With PET-MAD-S 1.6 (machine-learned potential), we obtain for CdPb₂S₃ (Cmcm, orthorhombic) a V/N of 24.7 Å3/atom.

With r2SCAN, we obtain for Sr₂LiAsO (P4/mmm, tetragonal) a V/N of 21.2 Å3/atom.

In the lab, CuAlO2 (R-3m) shows a volume of 10.04 Å³/atom (diffraction). With r2SCAN, we obtain for CuAlO2 (I-42d) a V/N of 10.9 Å3/atom.

Calculations on CuPd₆Pt (Fm3̄m, cubic) with r2SCAN yield a V/N of 14.6 Å3/atom.

With PET-OMAD-S+D3(BJ) (machine-learned potential), we obtain for Zn₄MgS₄Se (R3m, rhombohedral) a V/N of 19.9 Å3/atom.

With HSE06, we obtain for CaSc2Ni3 (P4/mmm) a V/N of 17.2 Å3/atom.

Calculations on SnCuGe (F-43m) with PBEsol yield a V/N of 19.3 Å3/atom.

Experiment gives PtCo (P4/mmm) a volume of 13.34 Å³/atom (diffraction). With optB88-vdW, we obtain for L10 PtCo a V/N of 13.5 Å3/atom.